Simulation summary

We ran GLLB-SC on the (010) face of monoclinic SrSnO2 (P21/m, monoclinic) (6.6 Å film) and found that its theoretical smallest valence-to-conduction band gap at the same k-point is 4.489 eV.
We ran PBEsol on the (010) face of monoclinic CaZrCo4Si4 (C2/m, monoclinic) (5.7 Å film) and found that its surface formation energy is 2.39 J m-2.
When the (001) face of orthorhombic HfPtSi (Pnma, orthorhombic) (7.5 Å film) is calculated with vdW-DF2, the theoretical electronic band gap is 0.00 eV.
When trigonal EuMg2Bi2 (P-3m1, trigonal) is calculated with r2SCAN+D4 (remark: doubtful: it includes the strain energy of another functional's geometry), the formation enthalpy is -0.71 eV per atom.
When the (100) face of rutile-type chromium dioxide (8.8 Å film) is calculated with PBEsol, the work function φ is 6.01 eV.
When the (001) surface of rock-salt ZnO (Fm-3m) (4.3 Å film) is calculated with HSE06@PBE, the theoretical smallest valence-to-conduction band gap at the same k-point is 3.772 eV. When bulk ZnO (wurtzite, P63mc) is measured, the band gap is 3.37 eV.
We ran PBE on the (001) surface of Na (Pm-3n) (14.1 Å film) and found that its surface formation energy is 0.21 J m-2. As measured, Na (Im-3m) has a mean surface energy of 0.28 J/m².
We ran PBE0+D3(BJ)-ATM on wurtzite gallium antimonide (P63mc, hexagonal) and found that its theoretical smallest valence-to-conduction band gap at the same k-point is 1.473 eV. When GaSb (P63mc) is measured, the band gap is 0.84 eV (nanostructure, monochromated valence EELS onset).
When a neutral Cu-on-Li antisite defect in cubic LiAuCuIn (F-43m, cubic) (32-atom cell) is calculated with PBEsol, the N(E) within ~0.4 eV of E_F is 0.274 states/eV per atom.
When a neutral Hf vacancy in CaHfAs2 (R-3m) (under -0.5% of biaxial strain in the (0001) plane ({111} on the underlying cubic axes), 28-atom cell, from the pure elements) is calculated with PBEsol, the E_f is 5.54 eV.
We ran PBEsol on a sheet of TaWTe3S and found that its N(E) within ~0.4 eV of E_F is 0.568 states/eV per atom and its mixing energy relative to isostructural TaWS4 and TaWTe4 sheets is 23.50 meV atom⁻¹.
We ran PBE on a Zr-for-Y substitution (10-fold site) in tetragonal Y5Ir3 (P4/ncc, tetragonal) (1 in 20) and found that its N(E) within ~0.4 eV of E_F is 0.703 states/eV per atom.
When a neutral vacant Al site in trigonal Al2Cu (P-3m1, trigonal) (27-atom cell, Cu-rich) is calculated with SevenNet-0 (machine-learned potential), the E_f is 0.53 eV.
We ran PBE on monoclinic Pb7S6Se (C2/m, monoclinic) and found that its lowest zone-center optical phonon frequency (negative if imaginary) is 29.88 cm^-1.
When the (010) face of monoclinic HfSnO4 (P21/c, monoclinic) (7.2 Å film) is calculated with PBEsol, the ionization potential is 7.74 eV.
When the (100) face of beta-gallium oxide (18.2 Å film) is calculated with PBEsol, the ionization potential is 7.09 eV.